ZnCoO₂ in Cm | PBEsol (remark: doubtful) | density of states within about 0.4 eV of the Fermi level: 0.361 states/eV per atom
Sc2YInO6 in Cm | SevenNet-0 (machine-learned potential) (remark: without LO-TO splitting) | highest zone-center phonon frequency: 645 cm-1
LaY in P-6m2, +2.4% biaxial strain in the (0001) plane | PET-OMAD-S (machine-learned potential) | volume: 34 Å³/atom
Zn₃CdO₄ in R3m | PBEsol (remark: doubtful: the gap is so narrow that the bands may be crossed or inverted) | computed smallest direct gap: 0.056 eV; vs expt.: Zn3CdO4 (alloy, P63mc): band gap 2.46 eV (film, near-band-edge luminescence)
ThCr2Si2-type BaRu2As2 in I4/mmm | PBE | volume: 22 Å³/atom
Ni₅PtFeMn in Pmmm | PBE | volume: 12 Å³/atom
Cd2SSe in Cm | PET-OMAD-S (machine-learned potential) | volume: 26 Å³/atom
Ga₅P₂As₂Sb in Imm2 | SevenNet-l3i5+D3(BJ) (machine-learned potential) | lowest optical phonon at the zone centre (negative if imaginary): 50.10 cm⁻¹
Ga₃InSe₄ in P3m1 | rVV10 | formation energy: -0.5 eV/atom
Nb₄Ag₂O₁₁ in C2/m | SevenNet-0+D3(BJ) (machine-learned potential) | formation energy: -2.1 eV/atom
1T-SnSSe, +1% (0001) biaxial strain, out-of-plane dimension fixed | r2SCAN+D3(BJ) | computed band gap: 1.3 eV; vs expt.: SnSSe (alloy, P-3m1): band gap 1.59 eV (nanostructure, diffuse reflectance)
BiFeO3 in R3c, -1% biaxial strain in the (0001) plane | HSEsol (remark: not the ground state) | net magnetic moment: 1.0 μB/atom; vs expt.: BiFeO3 (perovskite): saturation moment per atom 0.01 μB (in a saturating field, 5 K, weak ferromagnetism of canted antiferromagnet, epitaxial film, SQUID magnetometry)
Cd₂Mn₆CN in P4/mmm | revPBE (remark: doubtful: it includes the strain energy of another functional's geometry) | formation energy: -0.1 eV/atom
Ga₅P₃As₂ in Imm2 | PET-OMAD-S+D3(BJ) (machine-learned potential) | volume: 20 Å³/atom
cubic perovskite NiNdO₃ | PBE | density: 7.665 g/cm³ | mean distance to the nearest neighbour: 2.051 Å | lattice constant a: 3.788 Å | mean distance from the Ni site to its 6 nearest neighbours: 1.894 Å
Pd₂Ni₂Co in R3m | EAM (force field) (remark: without LO-TO splitting) | highest zone-center phonon frequency: 273 cm-1
HfFe6Ga6 in Immm, +3% biaxial strain in the (001) plane | LDA | density of states within about 0.4 eV of the Fermi level: 0.692 states/eV per atom | spin polarisation near the Fermi level: -27.37 % | largest spin moment on one atom: 1.761 μB | energy relative to the unstrained cell: 22.93 meV/atom | mean in-plane stress, positive in tension: 9.304 GPa
PrMn2Ge2C in P4/mmm | PBE | formation energy: -0.4 eV/atom
AlTaO4 in Pbcn | PBE | energy relative to the C2/m structure: 20.09 meV/atom
Al₃GaB₂As₆ in Cm | rSCAN | hole mass (harmonic mean over directions): 0.235 m_e
MgHg₄SeTe₄ in I-4 | PBE | lattice constant a: 10.34 Å | lattice constant c: 6.545 Å | density: 6.718 g/cm³ | mean distance to the nearest neighbour: 2.776 Å | shortest distance from Mg to its first shell of neighbours: 2.814 Å | longest distance from Mg to its first shell of neighbours: 2.814 Å
ZrZnCu₂S₄ in I-42m | PET-OMAD-S (machine-learned potential) | volume: 19 Å³/atom
ZnI2 in R-3m, on the lattice of NiI2 | rev-vdW-DF2 | mean distance to the nearest neighbour: 2.798 Å | mean distance from the Zn site to its 6 nearest neighbours: 2.798 Å
MoZrS₄ in P-6m2, -0.75% uniaxial deformation along [11-20] | GFN1-xTB (tight binding) | energy relative to the unstrained cell: 0.359 meV/atom | uniaxial stress, positive in tension: -0.798 GPa